Calculated properties

MS-PBEl run on TiSi2-type TiGe2 finished: average volume per atom = 15.8 A^3/atom; vs measured: volume 15.97 Å³/atom (diffraction)
HSE06 hybrid DFT run on Ba2SiAl (space group R3m) (remark: doubtful: the cell's symmetry or starting geometry may have kept it from a lower structure) finished: average volume per atom = 37.7 A^3/atom
HSE03 run on MgHfAg4 (space group Cmmm), external pressure of 1.5 GPa finished: average volume per atom = 18.0 A^3/atom
DFT (PBEsol) run on Ga2AsPSe6Te2 (space group P1) finished: average volume per atom = 27.0 A^3/atom
PET-MAD-S 1.6+D3(BJ) (machine-learned potential) run on Sr2TeI2 (space group P-3m1) finished: average volume per atom = 41.4 A^3/atom
HSE06 hybrid DFT run on CdO (space group R3m) finished: average volume per atom = 16.3 A^3/atom; vs measured: CdO (Fm-3m): volume 12.95 Å³/atom (diffraction)
r2SCAN meta-GGA run on Ga2AlAs2P (space group Cm) finished: average volume per atom = 21.9 A^3/atom
r2SCAN+D3(BJ) run on TaSbO5 (space group P4/n) finished: average volume per atom = 13.2 A^3/atom
r2SCAN meta-GGA run on La3Tl3S3TeSe2 (space group Cm) finished: average volume per atom = 31.9 A^3/atom
optPBE-vdW run on CoIrNi2Cu8 (space group I4/mmm) finished: average volume per atom = 12.1 A^3/atom
PET-OMAD-S (machine-learned potential) run on pyrite PdSe2, external pressure of 16 GPa finished: average volume per atom = 17.1 A^3/atom; vs measured: PdSe2 (Pbca) at ambient pressure: volume 21.20 Å³/atom (diffraction)
r2SCAN+D3(BJ) run on CsRbS2 (space group Imm2) finished: average volume per atom = 39.4 A^3/atom
r2SCAN+D3(BJ)-ATM run on Ca2NI (space group P63/mmc), (10-10) in-plane biaxial strain of +2% finished: average volume per atom = 23.1 A^3/atom
PET-MAD-S 1.6 (machine-learned potential) run on RaCaBr4 (space group C2/m) finished: average volume per atom = 35.6 A^3/atom
HSE06 hybrid DFT run on HfV2Rh9 (space group P-3m1) finished: average volume per atom = 13.8 A^3/atom
SevenNet-l3i5 (machine-learned potential) run on CuRh2Pt (space group I-4m2) finished: average volume per atom = 14.2 A^3/atom
DFT (PBEsol) run on CaInGe (space group P63/mmc) finished: average volume per atom = 23.2 A^3/atom
DFT-LDA run on Ba3V2O8 (space group R-3m), external pressure of 4 GPa finished: average volume per atom = 14.4 A^3/atom; vs measured: Ba3V2O8 (R-3m) at ambient pressure: volume 15.70 Å³/atom (diffraction)
SCAN run on NbRu2Zn (space group Fm-3m), external pressure of 10 GPa finished: average volume per atom = 13.9 A^3/atom
DFT (PBEsol) run on PdSbAs (space group Pmn21), (001) in-plane biaxial strain of +0.8% finished: average volume per atom = 21.1 A^3/atom
r2SCAN meta-GGA run on Ag2Cu3Zn (space group P4/mmm) finished: average volume per atom = 13.8 A^3/atom
r2SCAN+D3(BJ) run on ZrTeSe4 (space group C2/m) finished: average volume per atom = 26.8 A^3/atom
PBE0 run on MgHgZn2Te4 (space group P3m1), -1% biaxial strain in the (0001) plane finished: average volume per atom = 31.2 A^3/atom
PET-OMAD-S (machine-learned potential) run on trigonal BaSi2 finished: average volume per atom = 24.6 A^3/atom; vs measured: volume 25.20 Å³/atom (diffraction)
r2SCAN+rVV10 run on WNbS2Se2 (space group R3m) finished: average volume per atom = 20.0 A^3/atom
PET-OMat-S (machine-learned potential) run on In2Ga3AsBi4 (space group Imm2) finished: average volume per atom = 34.2 A^3/atom
HSE06 hybrid DFT run on NbZrTa2Si2 (space group I4mm) finished: average volume per atom = 17.3 A^3/atom
HSE06 hybrid DFT run on Ag2ZnCl4 (space group I-4) finished: average volume per atom = 28.0 A^3/atom
PET-OMAD-S (machine-learned potential) run on Cu3Ga2 (space group C2/m) finished: average volume per atom = 12.7 A^3/atom
MS2 run on LiScAgAl (space group F-43m) finished: average volume per atom = 16.8 A^3/atom
PET-OMat-S (machine-learned potential) run on HfCuZn2 (space group F-43m) finished: average volume per atom = 15.4 A^3/atom
r2SCAN meta-GGA run on NbTa2C2 (space group R-3m) finished: average volume per atom = 12.8 A^3/atom